| Crystal | Symmetry | Method | Heat of formation [eV atom⁻¹] | lab value |
|---|---|---|---|---|
| Li4Ni5O10 | P-1, triclinic | r2SCAN | -1.5 | - |
| tellurium disulfide | R-3m, rhombohedral | r²SCAN+rVV10 | 0.1 | - |
| Na2ZnGeO4 | Pc, monoclinic | r2SCAN | -1.9 | - |
| OsGa3 | P42/mnm, tetragonal | r2SCAN | -0.3 | formation enthalpy = -110 kJ/mol (298 K, direct synthesis calorimetry) |
| NaCl-type thulium mononitride | - | r2SCAN | -2.1 | formation enthalpy = -334 kJ/mol (rock salt) |
| Mn5GeB2 | I4/mcm, tetragonal | r2SCAN | -0.3 | - |
| KCuNb3O9 | Pnc2, orthorhombic | r²SCAN+U | -2.6 | - |
| BaCa2P2 | P-3m1 | r²SCAN+rVV10 | -1.4 | - |
| YAsTe | Pnma, orthorhombic | r2SCAN | -1.4 | - |
| BaAg2GeS4 | I-42m, tetragonal | HSE06+D3 | -0.9 | - |
| half-Heusler LiMgAs | - | r2SCAN | -0.9 | - |
| TiFeNi14 | P4/mmm | r2SCAN | -0.1 | - |
| dihafnium nitride | P42/mnm, tetragonal | r2SCAN | -1.3 | - |
| NaCaP | F-43m, cubic | r2SCAN | -1.0 | - |
| TiVC | I-42d, tetragonal | r2SCAN | -0.6 | - |
| GdMo2SbO9 | C2/c, monoclinic | r²SCAN+U | -2.3 | - |